Simulation summary

According to PBE, ErAu (space group Pm-3m) has a unit cell dimension a of 3.568 Å. When it is measured, a = 3.535 Å (diffraction).
At the r2SCANh level, YGa (space group Cmcm) shows a unit cell dimension a of 4.327 Å, a b lattice parameter of 10.845 Å and a cell length c of 4.078 Å. When it is measured, a = 4.302, b = 10.86, c = 4.073 Å (diffraction, on the paper's own axes).
At the r2SCANh level, CsInCl3 (space group I4/m) shows a calculated min. direct gap of 2.99 eV. When it is measured, the optical gap is 2.9 eV (charge-ordered distorted double perovskite, 300 K, optical absorbance in diamond anvil cell).
At the PBEsol-1/2 level, Li2PbGeS4 (space group I-42m) (on the r2SCAN structure) shows a calculated min. direct gap of 3.46 eV.
At the HSE06 level, tetragonal CsPb2Br5 shows a ΔHf of -1.27 eV per atom.
At the an optimally tuned hybrid with spin-orbit coupling level, Rb2CuVS4 (space group Fddd) (geometry from r2SCAN plus rVV10 nonlocal correlation) shows a calculated min. direct gap of 3.15 eV.
According to DD-RSH-CAM with spin-orbit coupling, gamma-CuI (geometry from r2SCAN plus rVV10 nonlocal correlation) has a calculated VBM–CBM gap of 3.61 eV. Experimentally, it has a band gap of 2.95 eV.
According to BEEF-vdW, ErPt3 (space group Pm-3m) has a ΔHf of -1.06 eV per atom. In the lab, it shows a formation enthalpy of -0.9701 eV/atom (powder, direct synthesis calorimetry).
At the r2SCAN level, SrCd2Sb2 (space group P-3m1) shows a calculated VBM–CBM gap of 0.35 eV.
According to r2SCAN, cubic FeGe has a Fe spin moment of 2.27 μ_B. Measurements on it find an ordered moment of 1 μB (cubic B20, for Fe, quoted from earlier work).
At the RPBE level, LaCuOS (space group P4/nmm) shows a unit cell dimension a of 4.037 Å and a cell length c of 8.687 Å. Measurements on LaCuOS (P4/nmm) find a = 3.996, c = 8.517 Å (powder, X-ray diffraction).
According to vdW-DF-cx, CrCl2 (space group Pnnm) has a Cr spin moment of 3.29 μ_B. As measured, it has an ordered moment of 3.86 μB (distorted rutile, for Cr).
At the PBE0 level, cubic Laves phase LuAl2 (space group Fd-3m) shows a ΔHf of -0.54 eV per atom.
At the vdW-DF3-opt2 level, antifluorite K2Te shows an average volume per atom of 44.2 Å³/atom. Experiment gives K2Te (Fm-3m) a volume of 45.15 Å³/atom (diffraction).
At the revPBE+D3 level, Ta4AlC3 (space group P63/mmc) shows an elastic stiffness constant C33 of 454 GPa, an elastic stiffness constant C44 of 162 GPa and an elastic stiffness constant C66 of 177 GPa.
According to revPBE+D3, CsCl-type ScAu has a ΔHf of -0.83 eV per atom. When it is measured, the formation enthalpy is -152 kJ/mol.
According to HSE06, orthorhombic NaBF4 has a calculated VBM–CBM gap of 10.23 eV.
According to rev-vdW-DF2, tetragonal BiOI has a calculated min. direct gap of 1.76 eV. Measurements on BiOI (P4/nmm) find a smallest direct gap of 1.94 eV (298 K, optical absorption).
According to HSEsol, Tl3AsS4 (space group Pnma) has a calculated VBM–CBM gap of 2.22 eV. Measurements on Tl3AsS4 (Pnma) find a band gap of 1.8 eV.
According to rev-vdW-DF2, MnGeP2 (space group I-42d) has an average volume per atom of 20.0 Å³/atom.
At the LAK level, Ag2Nb(S2)(P2S6) (space group Pnma) shows a ΔHf of -0.54 eV per atom.
According to r2SCAN, double perovskite Ba2NiWO6 has a cohesive energy of 6.00 eV per atom.
At the rev-vdW-DF2 level, wulfenite (PbMoO4) shows a modulus of elasticity in shear (isotropic) of 26.5 GPa, a polycrystalline Young's modulus E of 70.8 GPa, a Poisson's ratio (polycrystalline average) of 0.337, an elastic stiffness constant C11 of 110 GPa, an elastic stiffness constant C12 of 67.2 GPa and an elastic stiffness constant C13 of 52.0 GPa. Experiment gives it a shear modulus of 24 GPa, a Young's modulus of 66 GPa, a Poisson's ratio of 0.348 (298 K, Hill average from single-crystal elastic constants, ultrasonic pulse), a C11 of 108 GPa (single crystal, 293 K), a C12 of 68 GPa (wulfenite, 298 K) and a C13 of 53 GPa (wulfenite, 298 K).
At the LDA level, CsDyZnTe3 (space group Cmcm) shows a ΔHf of -1.09 eV per atom.
According to B3LYP, beta-Mg2Si (remark: of the electrons alone, at long wavelengths) has a refractive index n of 3.54 and a linear birefringence of 0.000. As measured, it has a refractive index of 3.65.
According to PBE0, hexagonal InGaO3 (space group P63/mmc) (r2SCAN-optimized structure) has a calculated min. direct gap of 4.20 eV. Experimentally, InGaO3 (β-Ga2O3 type, C2/m) has a band gap of 3.3 eV (approximate).
According to revPBE+D3, LiIn (space group Fd-3m) has a modulus of elasticity in shear (isotropic) of 15.1 GPa, a polycrystalline Young's modulus E of 40.4 GPa, a Poisson's ratio (polycrystalline average) of 0.340, an elastic stiffness constant C11 of 46.3 GPa, an elastic stiffness constant C12 of 39.9 GPa and an elastic stiffness constant C13 of 39.9 GPa. Experimentally, LiIn (Fd-3m) has a C11 of 55.89 GPa (single crystal, 293 K, ultrasonic) and a C12 of 41.69 GPa (single crystal, 293 K, ultrasonic).
At the r2SCAN with spin-orbit coupling, by independent particles and with the shift to HSE06's gap, at 589 nm level, 2H-SnS2 (space group P-3m1) (on the r2SCAN+rVV10 structure) shows a refractive index n of 2.83 and a linear birefringence of 0.108. In the lab, it shows a refractive index of 2.16 (along c) and a size of the birefringence of 0.69 (CdI2 type, single crystal, at 690 nm).
At the rVV10 level, HgSb4S8 (space group C2/c) shows a ΔHf of -0.27 eV per atom.
According to HSEsol, FeB-type HfSi (space group Pnma) has a ΔHf of -0.94 eV per atom. Experiment gives it a formation enthalpy of -34 kcal/mol, or -0.737 eV/atom (298 K, listed as formation energy).
At the PBE+D3 level, tetragonal CsAuI3 perovskite shows a ΔHf of -0.70 eV per atom.
According to r2SCAN, chalcopyrite CdGeP2 (space group I-42d) (remark: of the electrons alone, at long wavelengths) has a refractive index n of 3.28 and a linear birefringence of 0.0299. When it is measured, the refractive index is 3.15 (chalcopyrite, at 10600 nm) and the size of the birefringence is 0.0551 (at 850 nm, optically positive, prism).